Q: What does r2SCAN+rVV10 give for tetragonal KCuZnTe<sub>2</sub> (I-4m2, No. 119)?
A: The density is 5.30 g/cm³, the energy above competing phases is 32 meV/atom and the cohesive energy is 2.97 eV/atom.
When KCuZnTe2 (tetragonal, I4/mmm) is measured, the density is 5.172 g/cm³ (calculated from X-ray cell).

Task: estimate the an optimally tuned hybrid with spin-orbit coupling result for tetragonal AgHg<sub>2</sub>AlS<sub>4</sub> (I-42m, No. 121).
Answer: theoretical band gap 1.91 eV

Q: What does HSE06 hybrid DFT give for trigonal Mn<sub>4</sub>Ta<sub>2</sub>O<sub>9</sub> (P-3c1, No. 165)?
A: The theoretical band gap is 4.05 eV.
As measured, it has a band gap of 3.5 eV (powder, UV-vis diffuse reflectance).

Task: estimate the r2SCAN meta-GGA result for the (331) surface of HfNb2Mo (Fm-3m).
Answer: work function 3.93 eV

Task: estimate the r2SCAN+rVV10 result for the (102) face of orthorhombic In<sub>3</sub>SnI<sub>5</sub> (P2<sub>1</sub>2<sub>1</sub>2<sub>1</sub>, No. 19).
Answer: surface energy 0.24 J/m²

Task: estimate the r2SCAN meta-GGA result for Ca3RhGa3 (Imm2).
Answer: net moment 0.00 μB per atom

Task: estimate the HSE06 hybrid DFT result for rhombohedral KPd<sub>2</sub>O<sub>3</sub> (R-3m, No. 166).
Answer: complexity factor of the holes in HSE06 2.8, hole mass in HSE06, in the lightest direction 0.98 mₑ, least vertical distance from the holes' band to the next, near its edge, in HSE06 0.23 eV, assured complexity factor of the holes in HSE06 2.0 and assured density-of-states mass of the holes in HSE06 2.14 mₑ

Task: estimate the r2SCAN+rVV10 result for orthorhombic Na<sub>5</sub>AsS<sub>4</sub>Br<sub>2</sub> (Amm2, No. 38).
Answer: volume 25.2 Å³ per atom

Task: estimate the HSE06 hybrid DFT result for CdAsP (I212121).
Answer: theoretical least direct gap 1.76 eV, theoretical band gap with spin-orbit coupling 1.16 eV, density 5.05 g/cm³ and energy above competing phases 37 meV/atom

Q: What does r2SCAN meta-GGA give for cubic ZnAl<sub>5</sub>O<sub>8</sub> (F-43m, No. 216)?
A: The shear modulus is 72 GPa and the Young's modulus is 194 GPa.

Task: estimate the r2SCAN meta-GGA result for hexagonal BaAg<sub>2</sub>Zn<sub>3</sub> (P6/mmm, No. 191).
Answer: density 7.22 g/cm³, energy above competing phases 70 meV/atom, cohesive energy 2.20 eV/atom and states at Fermi level 0.48 per eV per atom

Q: What does r2SCAN+rVV10 give for rhombohedral Sc<sub>3</sub>Mg<sub>8</sub> (R-3m, No. 166)?
A: The width of the hyperbolic range of photon energy is 0.00 eV, the chroma C* is 2, the lightness L* is 83, the redness a* is 0.00, the yellowness b* is 2 and the least plasma energy over polarisations is 2.96 eV.

Task: estimate the r2SCAN meta-GGA result for Ba2Ag3In (Cm).
Answer: theoretical band gap 0.00 eV

Q: What does HSE06 hybrid DFT give for tetragonal Dy<sub>2</sub>O<sub>2</sub>IBr (P4mm, No. 99) (remark: 4f levels left out)?
A: The theoretical least direct gap is 4.68 eV.

Task: estimate the r2SCANh result for hexagonal ErGaO<sub>3</sub> (remark: 4f levels left out).
Answer: theoretical least direct gap 4.61 eV

Q: What does AMSET (on HSE06's bands) give for orthorhombic MgGeN2 (Pna21) (wavelength: 355, thickness: 2000, diameter: 50, bias: 3, gap: HSE06, bands: hse06)?
A: The mobility of electrons in the photodiode is 632.1 cm²/(V s) and the mobility of holes in the photodiode is 67.5 cm²/(V s).